Formula & Symmetry & System & Method & Remark & Volume [Å³ per atom] & experiment \\
\hline
N2 S1 Th2 & I4/mmm, No. 139 & - & r²SCAN & - & 19.8 & - \\
Co3 Si4 Ta2 & P-3m1, No. 164 & - & MACE-MPA-0 (machine-learned potential) & - & 14.4 & - \\
Be1 Cd1 S1 Se1 & P3m1, No. 156 & - & GGA-PBE & - & 21.4 & - \\
Cu1 La2 S6 Ti1 & Fm-3m, No. 225 & - & SevenNet-0 (machine-learned potential) & - & 20.3 & - \\
CuAu-ordered InGaSb2 & P-4m2 & - & optB86b-vdW & - & 32.3 & - \\
Hf2ZrSnO8 & P1 & +0.8% uniaxial strain along [001] & r²SCAN & - & 11.7 & - \\
O6 Si2 Ti1 & C222, No. 21 & ε_[100] = +2%, uniaxial & PET-OMat-S+D3(BJ) (machine-learned potential) & - & 15.9 & - \\
scandium nitride & P-6m2, No. 187 & - & GGA-PBE & - & 11.9 & ScN (Fm-3m): volume = 11.46 Å³/atom (diffraction) \\
Ag2 B2 Co3 & Pbam, No. 55 & - & GGA-PBE & - & 10.8 & - \\
rock-salt mercury sulfide & - & P = 2 GPa & GGA-PBEsol & - & 20.0 & HgS (F-43m) at ambient pressure: volume = 25.05 Å³/atom (diffraction) \\
Ge2 Mo1 Si2 Ti1 & C2, No. 5 & (100) in-plane biaxial strain of +2.4% & PET-OMat-S (machine-learned potential) & - & 15.3 & - \\
Mo4 S7 Se1 & P3m1, No. 156 & (0001) in-plane biaxial strain of -0.5% & GFN1-xTB (tight binding) & doubtful: it relaxed to a cell whose proportions differ from the given one's by over 8% & 18.0 & - \\
anatase (titanium dioxide) & - & P = 6 GPa & rSCAN & - & 11.1 & TiO2 (I41/amd) at ambient pressure: volume = 11.35 Å³/atom (298 K, diffraction) \\
copper gallium sulfide & R-3m, No. 166 & (0001) in-plane biaxial strain of +3% & GGA-PBEsol & - & 15.7 & unstrained CuGaS2 (I-42d): volume = 18.72 Å³/atom (diffraction) \\
Al4 C5 Zr2 & R-3m, No. 166 & (0001) in-plane biaxial strain of -0.75% & r²SCAN & - & 11.9 & unstrained Al4 C5 Zr2 (R3m): volume = 11.86 Å³/atom (diffraction) \\
NbTiSiGe & Pmmm & - & PET-MAD-S 1.6 (machine-learned potential) & - & 15.8 & - \\
Cd1 O8 W2 Zn1 & P2, No. 3 & (100) in-plane biaxial strain of +0.8% & PET-MAD-S 1.6 (machine-learned potential) & - & 11.8 & - \\
zinc thioaluminate & Fd-3m, No. 227 & - & GGA-PBE & - & 18.3 & volume = 17.88 Å³/atom (diffraction) \\
Nb2 Si4 Ti1 Zr1 & Pmm2, No. 25 & P = 10 GPa & PET-OMat-S (machine-learned potential) & doubtful: this method may have relaxed the cell to another structure than the given one & 15.3 & - \\
Cu1 Ga2 Li1 Se4 & I-4, No. 82 & - & SevenNet-l3i5 (machine-learned potential) & - & 23.2 & - \\
molybdenum diarsenide & C2/m, No. 12 & initial structure: C2 & PET-OMat-S (machine-learned potential) & - & 17.2 & MoAs2 (C2): volume = 16.77 Å³/atom (diffraction) \\
Hf1 N2 Ti3 & Amm2, No. 38 & (010) in-plane biaxial strain of -0.5% & GGA-PBEsol & - & 12.7 & - \\
Al1 Ga1 N3 Sc1 & Cc, No. 9 & - & GGA-PBEsol & - & 11.9 & - \\
PbSnCO & P3m1 & - & DFT-LDA & - & 18.1 & - \\
aluminum tantalate & P2/c, No. 13 & - & GGA-PBEsol & - & 10.1 & AlTaO4 (C2/m): volume = 11.73 Å³/atom (diffraction) \\
B2 ruthenium aluminide & Pm-3m, No. 221 & - & RPBE & - & 13.8 & volume = 13.39 Å³/atom (diffraction) \\
Pd3Au3Sn2 & Pmm2 & -1.6% biaxial strain in the (001) plane & r²SCAN & - & 17.3 & - \\
Mo1 Rh6 W1 & P-6m2, No. 187 & - & r²SCAN & - & 14.2 & - \\
C1 O4 Si1 & P2_1, No. 4 & (010) in-plane biaxial strain of +1.6% & DFT-LDA & - & 10.2 & - \\
Mo1 S6 Te2 W3 & Pm, No. 6 & (001) in-plane biaxial strain of +1.5% & PET-OMAD-S+D3(BJ) (machine-learned potential) & - & 18.7 & - \\
potassium nickel trifluoride & I4/mcm, No. 140 & - & MACE-MPA-0 (machine-learned potential) & not the ground state & 13.5 & - \\
Ni1 Ru1 Si4 & R-3m, No. 166 & P = 5 GPa & GGA-PBEsol & - & 13.5 & - \\